Simulation summary

revPBE+D3 predicts that GaCl3 [C2/m] has an average volume per atom of 29.3 A^3/atom. When it is measured, the volume is 29.31 Å³/atom (diffraction).

B3LYP predicts that Ba6Al4(B6O13)(B6O14)(BO3)2 [P-1] has an average volume per atom of 13.0 A^3/atom. Measurements on it find a volume of 12.44 Å³/atom (290 K, diffraction).

r2SCANh gives Sr₅Nb₄O₁₅ (strontium niobium oxide) [P3̄c1] an average volume per atom of 13.2 A^3/atom. In the lab, Sr5Nb4O15 (P-3c1) shows a volume of 13.30 Å³/atom (293 K, diffraction).

HSE06 predicts that α-CdSO4 [Pmn21] has an average volume per atom of 12.6 A^3/atom. When it is measured, the volume is 12.12 Å³/atom (diffraction).

optB88-vdW gives m-GaTe an average volume per atom of 31.2 A^3/atom. As measured, it has a volume of 29.94 Å³/atom (diffraction).

LAK gives α-BiB₃O₆ an average volume per atom of 11.5 A^3/atom. Experiment gives BiB3O6 (C2) a volume of 11.13 Å³/atom (diffraction).

PBE0 predicts that rock-salt TiC has an average volume per atom of 10.0 A^3/atom. Experiment gives it a volume of 10.13 Å³/atom (diffraction).

optB86b-vdW gives ZrSnS3 [Pnma] an average volume per atom of 23.7 A^3/atom. As measured, it has a volume of 23.63 Å³/atom (295 K, diffraction).

RPBE predicts that YbFe₂O₄ (ytterbium iron oxide) [R3̄m] has an average volume per atom of 12.9 A^3/atom. In experiments on it, the volume is 12.33 Å³/atom (diffraction).

r2SCAN0 gives B2 ScRu [Pm3̄m] an average volume per atom of 16.1 A^3/atom. As measured, it has a volume of 16.43 Å³/atom (diffraction).

rev-vdW-DF2 predicts that C15 RbBi₂ has an average volume per atom of 36.6 A^3/atom.

HSE06+D3 predicts that Cs₂Hg₃I₈ (cesium mercury iodide) [Cm] (remark: it relaxed far from the starting structure) has an average volume per atom of 42.6 A^3/atom. In the lab, Cs2Hg3I8 (Cm) shows a volume of 45.23 Å³/atom (294 K, diffraction).

PBEsol gives Cs₂AgSbCl₆ double perovskite an average volume per atom of 29.5 A^3/atom. In the lab, it shows a volume of 30.32 Å³/atom (213 K, diffraction).

optB86b-vdW predicts that Y3Sc2Al3O12 [Ia-3d] has an average volume per atom of 11.8 A^3/atom. Experimentally, Y3Sc2Al3O12 (Ia-3d) has a volume of 11.55 Å³/atom (diffraction).

r2SCAN+D3 predicts that KEuPSe4 [P21/m] has an average volume per atom of 28.4 A^3/atom. Experiment gives it a volume of 29.30 Å³/atom (173 K, diffraction).

revTPSS gives LaNiO2 [P4/mmm] an average volume per atom of 13.0 A^3/atom.

r2SCAN+rVV10 predicts that cubic SiP₂ has an average volume per atom of 15.6 A^3/atom. Measurements on SiP2 (Pa-3) find a volume of 15.28 Å³/atom (diffraction).

revTPSS gives rock-salt SrSe [Fm3̄m] an average volume per atom of 30.8 A^3/atom. As measured, it has a volume of 30.23 Å³/atom (diffraction).

r2SCAN0 predicts that TbScO₃ (terbium scandium oxide) [Pnma] has an average volume per atom of 12.2 A^3/atom. In experiments on it, the volume is 12.39 Å³/atom (diffraction).

r2SCAN+rVV10 gives double perovskite Cs₂NaFeCl₆ an average volume per atom of 27.0 A^3/atom. Measurements on it find a volume of 27.64 Å³/atom (300 K, diffraction).

optB86b-vdW gives α-Nb₂C [Pnma] an average volume per atom of 14.0 A^3/atom.

optB86b-vdW gives intermetallic CaMg₂Bi₂ [P3̄m1] an average volume per atom of 29.8 A^3/atom. As measured, CaMg2Bi2 (P-3m1) has a volume of 29.76 Å³/atom (diffraction).

vdW-DF2 gives CsCl-type RuAl an average volume per atom of 14.3 A^3/atom. Experiment gives it a volume of 13.39 Å³/atom (diffraction).

revPBE predicts that orthorhombic Ruddlesden–Popper La₄Ni₃O₁₀ [Cmce] has an average volume per atom of 12.8 A^3/atom. Experimentally, it has a volume of 12.16 Å³/atom (diffraction).